DFT results

Calculations on Cu6PtGa (space group P4/mmm, No. 123) (-3% (110) biaxial strain) with PBE yield a volume of 12.6 Å³ per atom.
Calculations on Hg3S2Te (space group C2, No. 5) (+2.4% (100) biaxial strain) with rVV10 yield a volume of 28.7 Å³ per atom.
Calculations on ZrMo2O8 (space group P-3m1, No. 164) (-1.5% (0001) biaxial strain) with PBE+D3(BJ) yield a volume of 16.3 Å³ per atom. Measurements on unstrained ZrMo2O8 (C2/c) find a volume of 13.00 Å³/atom (diffraction).
With PBEsol, we obtain for Ge5Si7 (space group P3m1, No. 156) (-1% axial strain in the [1-100] direction) a volume of 21.1 Å³ per atom.
With PET-OMat-S (machine-learned potential), we obtain for PtNi3Ge4 (space group P4/mmm, No. 123) (pressurized to 10 GPa) a volume of 13.0 Å³ per atom.
With SevenNet-l3i5 (machine-learned potential), we obtain for LaCo3B4O12 (space group R32, No. 155) (+1% (0001) biaxial strain) a volume of 10.4 Å³ per atom.
With RPBE, we obtain for Mg2SSe (space group P-4m2, No. 115) a volume of 26.1 Å³ per atom.
With revPBE, we obtain for RbLiTa2O6 (space group Amm2) a volume of 13.3 Å³ per atom.
Calculations on In2GaAlN4 (space group Aem2, No. 39) with GFN1-xTB (tight binding) yield a volume of 14.7 Å³ per atom.
With CHGNet 0.3.0 (machine-learned potential), we obtain for VNbO4 (space group P-421m) a volume of 11.6 Å³ per atom.
With PBEsol, we obtain for B2 MgLa (space group Pm-3m, No. 221) a volume of 29.9 Å³ per atom. In experiments on it, the volume is 31.17 Å³/atom (diffraction).
Calculations on GeSiC2 (space group P-4m2) with PBE yield a volume of 11.3 Å³ per atom.
With PBEsol, we obtain for Nb3ZrO8 (space group I-42m, No. 121) (-1.5% (110) biaxial strain) a volume of 10.2 Å³ per atom.
With PBE, we obtain for Y2ScAlN4 (space group R-3m, No. 166) a volume of 12.4 Å³ per atom.
With PET-MAD-S 1.6 (machine-learned potential), we obtain for TaNbMo3 (space group Cm, No. 8) a volume of 16.6 Å³ per atom.
With PBE+D4, we obtain for GaAlNSb (space group R3m, No. 160) (pressurized to 8 GPa) a volume of 16.4 Å³ per atom.
With PBEsol, we obtain for Ca3Ag3P2As (space group P-6, No. 174) (-2% axial strain in the [1-100] direction) a volume of 19.4 Å³ per atom.
With PBEsol, we obtain for kalsilite (KAlSiO4) (space group P63) (-2% biaxial strain in the (0001) plane) a volume of 14.0 Å³ per atom. As measured, unstrained KAlSiO4 (P63) has a volume of 14.32 Å³/atom (diffraction).
Calculations on AuAg9InBi (space group Pm, No. 6) with MACE-MPA-0 (machine-learned potential) yield a volume of 19.5 Å³ per atom.
With vdW-DF-cx, we obtain for ZnSiN2 (space group R3m, No. 160) a volume of 10.5 Å³ per atom.
With PBEsol, we obtain for GaAlO3 (space group Cm, No. 8) (+2.25% (001) biaxial strain) a volume of 10.3 Å³ per atom.
Calculations on BeGeSb2 (space group R3m, No. 160) with PBEsol yield a volume of 25.1 Å³ per atom.
With rev-vdW-DF2, we obtain for GeC (space group P6_3/mmc, No. 194) a volume of 16.1 Å³ per atom.
Calculations on TiMn3O6 (space group R3) with PET-OMat-S (machine-learned potential) yield a volume of 11.0 Å³ per atom.